DFT (LDA) gives SrRu2GeP [I4mm, tetragonal] a volume of 17 Å³/atom.

N12 predicts that In3Al2Sb2As3 [R3m, rhombohedral] (remark: without LO-TO splitting) has a highest zone-center phonon of 355 cm-1.

PET-OMAD-S (machine-learned potential) predicts that YGaAl2N4 [Cm] has a formation energy of -1.1 eV/atom.

DFT (LDA) predicts that Cs2AuBr [P4/mmm, tetragonal] has a volume of 33 Å³/atom.

DFT-PBEsol predicts that InLaCuGa2 [I-4m2, tetragonal] has a resistivity times mean free path, ρλ (in the basal plane) of 19.66 10⁻¹⁶ Ω m², a resistivity times mean free path, ρλ (along c) of 20.24 10⁻¹⁶ Ω m², a Poisson's ratio (Hill average) of 0.253, a longitudinal speed of sound in a polycrystal of 4.439 km/s, a transverse speed of sound in a polycrystal of 2.553 km/s and an elastic Debye temperature of 310.8 K.

DFT-PBEsol predicts that La2ZnGa3Al4 [P-4m2, tetragonal] has a volume of 20 Å³/atom.

DFT-r2SCAN gives ZrPt2Zn [Fm-3m, cubic] a volume of 17 Å³/atom.

PET-MAD-S 1.6 (machine-learned potential) gives InAlN2 [P3m1, trigonal] a volume of 13 Å³/atom.

PET-OMAD-S (machine-learned potential) predicts that GaAlAsN [P3m1, trigonal] has a volume of 17 Å³/atom.

DFT (LDA) predicts that NiPd3Si8 [Pm-3m, cubic] has a highest zone-centre vibration of the computed cell of 382.6 cm⁻¹.

DFT-PBEsol gives Sc3InN4 [Pmmm, orthorhombic] (+2.4% equibiaxial strain in (010)) a theoretical smallest direct gap of 0.570 eV.

DFT-PBEsol gives Zn2AlNO2 [Cmc21, orthorhombic] (remark: without LO-TO splitting) a highest zone-center phonon of 763 cm-1.

MACE-MPA-0 (machine-learned potential) gives Y4HfZrN6 [C2/m, monoclinic] a shear modulus (Hill average) of 129.0 GPa, a Young's modulus (Hill average) of 313.9 GPa, a highest zone-centre vibration of the computed cell of 536.3 cm⁻¹, an energy of mixing from Y2HfN3 and Y2ZrN3 in the Immm structure of -0.960 meV/atom, a Poisson's ratio (Hill average) of 0.217 and a longitudinal speed of sound in a polycrystal of 7.054 km/s.

DFT-r2SCAN gives AgHg2AlTe4 [I-42m, tetragonal] a lowest optical phonon at the zone centre (negative if imaginary) of 23.28 cm⁻¹.

DFT-r2SCAN predicts that Mg4Cu3AgSb4 [P-43m, cubic] has a density of states within about 0.4 eV of the Fermi level of 0.095 states/eV per atom, a shear modulus (Hill average) of 38.18 GPa, a Young's modulus (Hill average) of 97.51 GPa, a highest zone-centre vibration of the computed cell of 226.7 cm⁻¹, an energy of mixing from MgAgSb and MgCuSb in the F-43m structure of 5.630 meV/atom and a Poisson's ratio (Hill average) of 0.277.

MACE-MPA-0 (machine-learned potential) gives Cs3KPb4O6 [R3, rhombohedral] a volume of 27 Å³/atom.

DFT-r2SCAN predicts that GaSeS [Pmna, orthorhombic] has a formation energy of -0.6 eV/atom.

DFT (LDA) predicts that Fe2NiPd [C2/m, monoclinic] has a magnetic moment of 1.6 μB/atom.

PET-OMat-S (machine-learned potential) predicts that B20 cobalt monosilicide [P213, cubic] (-2.4% uniaxial strain parallel to [110]) (remark: without LO-TO splitting) has a highest zone-center phonon of 444 cm-1. In the lab, unstrained CoSi (B20 cubic, P213) shows a highest zone-centre phonon of 423.4 cm⁻¹ (single crystal, 40 K, inelastic neutron scattering).

DFT-HSE06 gives ScZrRuFe [F-43m, cubic] a formation energy of -0.3 eV/atom.

DFT-PBEsol predicts that AlB2N2P [I-4m2, tetragonal] (remark: doubtful) has a static dielectric constant of 11.

DFT-HSE06 gives Rb2CdF2Br2 [I4/mmm, tetragonal] an electron effective mass of 0.42 m_e.

DFT-PBEsol gives Pd3In [Pm-3m, cubic] (+0.8% uniaxial strain parallel to [110]) a theoretical band gap of 0.0 eV.

GLLB-SC gives NiAs-type barium oxide [P63/mmc, hexagonal] ((10-10) plane strained biaxially by +2%, remaining dimensions unchanged) a theoretical band gap of 5.4 eV. Experiment gives unstrained BaO (phase not stated) a band gap of 3.98 eV (2 K, direct, at X).

DFT-HSE06 predicts that Y3Ru2Au [P4/mmm, tetragonal] (remark: without LO-TO splitting) has a highest zone-center phonon of 218 cm-1.

r2SCAN-L gives TiNbAl6 [Cmmm, orthorhombic] a density of states within about 0.2 eV of the Fermi level of 0.316 states/eV per atom.

PET-MAD-S 1.6 (machine-learned potential) gives HfTa2Nb3C6 [P4/mmm, tetragonal] an elastic constant C44 of 108.2 GPa, a Poisson's ratio (Hill average) of 0.240, a longitudinal speed of sound in a polycrystal of 6.479 km/s, a transverse speed of sound in a polycrystal of 3.791 km/s and an elastic Debye temperature of 556.3 K.

PET-OMat-S (machine-learned potential) gives B20 RuGe (under uniaxial strain of -3% in the [001] direction, other dimensions fixed) an energy relative to the unstrained cell of 10.21 meV/atom and a uniaxial stress, positive in tension of -7.915 GPa.

OFR2 gives CdZn3Se3Te [Cm, monoclinic] a hole mass (harmonic mean over directions) of 0.278 m_e.

DFT-PBEsol gives AlBAsSb [Pmm2, orthorhombic] (+4.5% uniaxial strain parallel to [001]) a density of states within about 0.2 eV of the Fermi level of 0.222 states/eV per atom, a mean Fermi velocity of 4.250 10⁵ m/s, a Drude plasma energy (mean over directions) of 2.591 eV, a resistivity times mean free path, ρλ (mean over directions) of 38.05 10⁻¹⁶ Ω m², an energy relative to the unstrained cell of 14.45 meV/atom and a uniaxial stress, positive in tension of 3.989 GPa.

PET-OMAD-S (machine-learned potential) gives LaBiO2Cl2 [P4mm] a lowest optical phonon at the zone centre (negative if imaginary) of 63.29 cm⁻¹.

DFT-r2SCAN predicts that ZrW2B2 [I4/mmm, tetragonal] has a formation energy of -0.4 eV/atom.